Computed values

crystal, space group, functional, volume per atom [A^3/atom], measured
LuTaW2B8, No. 191, DFT (r2SCAN), 9, -
Li2MnOTe, P4/mmm, DFT-PBE, 15, -
Cs2PbCuCl6, No. 225, r2SCAN+rVV10, 28, -
SrCuSeF, No. 129, HSEsol, 18, volume 18.25 Å³/atom (diffraction)
LaYNi2O6, No. 146, r2SCAN+U, 11, -
lead bromide (PbBr2), No. 164, r2SCAN+rVV10, 35, PbBr2 (Pnma): volume 30.34 Å³/atom (diffraction)
Li7Fe6O12F, No. 148, r2SCAN+U, 9, -
Rb2NiSb2, No. 63, r2SCAN+rVV10, 33, -
Ba2AgMoO6, No. 128, r2SCAN+U, 14, -
NaRa2IO6, No. 225, DFT (r2SCAN), 15, -
BaGe2S4, No. 12, DFT (r2SCAN), 32, -
MgNb3Ni2B4, No. 47, DFT-PBE, 12, -
MnTaO4, No. 14, r2SCAN+U, 11, -
Cs(PF6)Ar2, Fm-3m, r2SCAN0, 20, -
magnesium iodate (Mg(IO3)2), No. 4, r2SCAN+rVV10, 14, -
Lu2Co2Sn, No. 127, DFT (r2SCAN), 19, -
CaNi12B6, No. 166, DFT-PBE, 10, volume 10.22 Å³/atom (diffraction)
AgCuBr2, P-4m2, r2SCAN+rVV10, 26, -
MgFeF6, No. 102, r2SCAN+U, 12, -
ThTiGeO6, Cm, DFT (r2SCAN), 13, -
CaCo3O6, No. 8, DFT (r2SCAN), 11, -
CoTiF8, No. 12, r2SCAN+U, 12, -
sodium aurate (NaAuO2), No. 12, DFT (r2SCAN), 13, -
HfZrN3, No. 55, DFT (r2SCAN), 13, -